Simulation summary

At the PBEsol level, monoclinic SnSi2 in Cm (+2.4% uniaxial strain along [100]) shows a volume per atom of 24.6 A^3/atom. At the LDA level, monoclinic lanthanum yttrium oxide in Cm (-1% biaxial strain in the (001) plane) shows a volume per atom of 14.5 A^3/atom. At the PET-OMat-S (machine-learned potential) level, orthorhombic Ga2AlSb3 in Imm2 shows a volume per atom of 30.1 A^3/atom. At the MACE-MPA-0 (machine-learned potential) level, orthorhombic WRu in Imma shows a volume per atom of 15.0 A^3/atom. According to LAK, NaScPd6O8 in Pm-3 has a volume per atom of 12.3 A^3/atom. According to PBEsol, orthorhombic Ga2Al3N4As in Imm2 has a volume per atom of 12.7 A^3/atom. According to PBE+D3(BJ), Mg2SnSiO6 in R3 (+1.2% uniaxial strain along [0001]) has a volume per atom of 10.1 A^3/atom. According to r²SCAN, tetragonal BaSrZrTiO6 in P4/nmm has a volume per atom of 13.4 A^3/atom. According to PBEsol, SnBe4SSe4 in Imm2 has a volume per atom of 19.1 A^3/atom. According to GFN1-xTB (tight binding), indium(III) phosphide (-2.25% uniaxial strain along [110]) has a volume per atom of 26.4 A^3/atom. In the lab, unstrained InP (F-43m) shows a volume of 25.27 Å³/atom (diffraction). At the PBEsol level, BeCdSSe in R3m shows a volume per atom of 20.7 A^3/atom. According to LDA, trigonal Al2NP in P3m1 has a volume per atom of 13.5 A^3/atom. According to LDA, β-Zr in Im-3m has a volume per atom of 21.3 A^3/atom. As measured, Zr (Im-3m) has a volume of 23.72 Å³/atom (diffraction). At the LDA level, clausthalite (lead(II) selenide) shows a volume per atom of 27.5 A^3/atom. As measured, it has a volume of 28.45 Å³/atom (120 K, diffraction). According to MACE-MPA-0 (machine-learned potential), cubic ordered PbSe0.75S0.25 in Pm-3m has a volume per atom of 29.5 A^3/atom. At the LDA level, CsCl-type CoFe shows a volume per atom of 10.6 A^3/atom. In the lab, CoFe (Pm-3m) shows a volume of 11.66 Å³/atom (diffraction). According to PBE, orthorhombic GaAlPBi in Pmm2 has a volume per atom of 26.6 A^3/atom. According to r²SCAN, TiPt7Si8 in Pm has a volume per atom of 15.2 A^3/atom. At the PBEsol level, tetragonal TiWRu2 in P4/mmm shows a volume per atom of 14.3 A^3/atom. According to PBEsol, CoTe in P63/mmc (at 2 GPa) has a volume per atom of 16.4 A^3/atom. At the PBEsol level, orthorhombic CuPb2Sn2 in Ccc2 shows a volume per atom of 25.0 A^3/atom. At the PET-OMat-S (machine-learned potential) level, rhombohedral LaGdH6 in R-3m shows a volume per atom of 10.0 A^3/atom. At the PBE level, Cs2RbF3 in I4/mmm (-1.2% biaxial strain in the (110) plane) shows a volume per atom of 26.7 A^3/atom. At the PBEsol level, trigonal CaGeP2 in P3m1 shows a volume per atom of 25.7 A^3/atom.